First-principles data

Ge₄Ni₇Pd (space group P-3m1) / DFT-PBEsol / formation energy: -0.35 eV/atom
CoIr₉Ru₂ (space group P4/mmm), biaxially strained by +2.4% in the (001) plane / DFT (LDA) (remark: doubtful) / net magnetic moment: 0.02 μB/atom
Ga5Al3Te3Se5 (space group P3m1) / r²SCAN+D3(BJ) / lattice constant a: 3.875 Å / lattice constant c: 33.04 Å / density: 4.665 g/cm³ / mean distance to the nearest neighbour: 2.494 Å / shortest distance from Ga to its first shell of neighbours: 2.414 Å / longest distance from Ga to its first shell of neighbours: 2.611 Å
Cr₂LaSi₂ (space group I4/mmm), uniaxially strained by +0.8% along [110] / MACE-MPA-0 (machine-learned potential) / energy relative to the unstrained cell: 0.355 meV/atom / uniaxial stress, positive in tension: 0.791 GPa
CoN₂ (cobalt pernitride) (space group Pnnm) / DFT (r2SCAN) / density: 6.296 g/cm³ / mean distance to the nearest neighbour: 1.518 Å / lattice constant a: 3.751 Å / lattice constant b: 4.582 Å / lattice constant c: 2.669 Å / mean distance from the Co site to its 6 nearest neighbours: 1.953 Å
BiMg₂O₆Sc (space group R3) / DFT (r2SCAN) (remark: doubtful) / hole mass (harmonic mean over directions): 2.238 m_e
ZnPo (zinc polonide) (space group F-43m) / hybrid DFT (HSE06) / bulk modulus: 41 GPa
CuGeP₂ (space group I-42d) / DFT (r2SCAN) / formation energy: -0.08 eV/atom
Zr3NO (space group R-3) / MS-B86bl / density of states within about 0.2 eV of the Fermi level: 0.475 states/eV per atom
Ni₇Rh (space group Fm-3m), biaxially strained by -0.8% in the (001) plane / v2-sregTM / net magnetic moment: 0.70 μB/atom
C₅H₄Br₂OS₂ (space group C2/c), pressure: 4 GPa / HLE16 / hole mass (harmonic mean over directions): 1.039 m_e
Li₂ScTe₄Y (space group P-1) / BLYP (remark: doubtful: the gap is so narrow that the bands may be inverted) / hole mass (harmonic mean over directions): 0.281 m_e
Mo3Ga2 (space group P4/mbm) / DFT (r2SCAN) / volume: 15.1 Å³/atom
C₇Si₂Ti₂W₃ (space group R3m), uniaxially strained by +2% along [0001] / DFT (r2SCAN) / density of states within about 0.4 eV of the Fermi level: 0.385 states/eV per atom / energy relative to the unstrained cell: 4.383 meV/atom / uniaxial stress, positive in tension: 5.572 GPa
CaGeNaTl (space group F-43m) / hybrid DFT (HSE06) (remark: doubtful: the gap is so narrow that the bands may be crossed or inverted) / theoretical band gap: 0.06 eV
Pb₄S₂SeTe (space group R-3m), ordered, space group R-3m, 40% unlike pairs / DFT-PBEsol / volume: 28.1 Å³/atom
C₁₃H₆Cl₂N₃O₂ (space group P2₁/c), biaxially strained by -1.5% in the (001) plane / HSE06+D3 / volume: 11.9 Å³/atom; vs expt.: unstrained C13H6Cl2N3O2 (P21/c): volume = 12.42 Å³/atom (293 K, diffraction)
Na3Ca3Sb2Bi (space group P-62m) / PET-OMat-S (machine-learned potential) / formation energy: -0.73 eV/atom
C₈H₇BrO₂Ru (space group P-1), pressure: 6 GPa / HSE06+D3(BJ) / theoretical band gap: 3.71 eV
CeGa (space group Cmcm), under biaxial strain of +2% in the (001) plane, other dimensions fixed / rMS-RPBEl / net magnetic moment: 0.58 μB/atom
CH2P4 (space group P1) / DFT (LDA) (remark: doubtful: it includes the strain energy of another functional's geometry) / formation energy: 0.29 eV/atom
S₈Sn₂TiV (space group P-3m1) / HSE06+D3(BJ) (remark: doubtful) / theoretical band gap: 0.34 eV
CsKPRb (space group P6₃mc) / hybrid DFT (HSE06) / density: 2.872 g/cm³ / mean distance to the nearest neighbour: 3.353 Å / lattice constant a: 6.152 Å / lattice constant c: 10.18 Å / mean distance from the Cs site to its 3 nearest neighbours: 3.561 Å
Ca3ZnO (space group Pm-3m), +2% biaxial strain in the (110) plane / DFT (LDA) / density of states within about 0.2 eV of the Fermi level: 0.731 states/eV per atom / energy relative to the unstrained cell: 5.530 meV/atom / mean in-plane stress, positive in tension: 2.209 GPa
BaNbO₆Sb (space group P312) / DD-RSH-CAM / onset of strong absorption (10 per μm): 6.655 eV / reflectance at 589 nm: 8.513 % / refractive index at 589 nm: 1.824 / extinction coefficient at 589 nm: 0.000 / refractive index at 193 nm: 2.338 / extinction coefficient at 193 nm: 0.048
C₄Se₆ (space group P2₁/c) / HSE06+D3(BJ) / onset of strong absorption (10 per μm): 2.125 eV / reflectance at 589 nm: 31.75 % / refractive index at 589 nm: 3.528 / extinction coefficient at 589 nm: 0.419 / refractive index at 193 nm: 2.118 / extinction coefficient at 193 nm: 0.991
Hf₂Se₃Te₃Zr (space group P3m1) / MS1 / density of states within about 0.2 eV of the Fermi level: 0.197 states/eV per atom
C₁₀H₆Ga₂F₄N₄ (space group C2/m), uniaxially strained by +3% along [001] / r²SCAN+D3(BJ) / theoretical band gap: 4.09 eV
Au₃Cu₂Sb (space group Cmmm) / PET-MAD-S 1.6 (machine-learned potential) / formation energy: 0.09 eV/atom
titanite-type CaGe2O5 (space group C2/c), +5.4% shear strain between [100] and [010] / PBEsol0 / theoretical smallest direct gap: 5.285 eV
Fe (iron) (space group R-3m) / DFT (r2SCAN) / density of states within about 0.2 eV of the Fermi level: 1.244 states/eV per atom / mean Fermi velocity: 3.166 10⁵ m/s
C₅Nb₂Si₂V (space group P3m1) / MS2 / density of states within about 0.2 eV of the Fermi level: 0.511 states/eV per atom